Compound  Symmetry  Case  Theory  Cell volume per atom [A^3/atom]  measured
LiI3  P42/m, #84  -  r2SCAN+D4  43.4  -
Eu2SnCl6  I4/mmm, #139  -  r2SCAN+rVV10  27.1  -
PbTa2Se4  Imm2, #44  -  r2SCAN meta-GGA  24.5  -
Ba13Sn8Si6As22  I-42m, #121  -  r2SCAN+rVV10  29.2  volume 29.01 Å³/atom (296 K, diffraction)
AgIF4  I4/mcm  -  r2SCAN+D4  16.3  -
La6Pd13Cd4  Im-3m, #229  -  r2SCAN meta-GGA  21.1  -
L12 TiAl3  Pm-3m, #221  -  r2SCAN meta-GGA  15.5  -
TaGeSb  P4/nmm, #129  -  r2SCAN meta-GGA  19.1  -
Sr2Hg2Te  R-3m, #166  -  r2SCAN+rVV10  32.0  -
Sr2ReO3N  Immm, #71  -  r2SCAN meta-GGA  13.8  -
TaW2SbS6  C2/m, #12  non-spin-polarized  optB86b-vdW  19.8  -
KV3O6(SeO3)(TeO3)  P63, #173  -  r2SCAN meta-GGA  14.2  -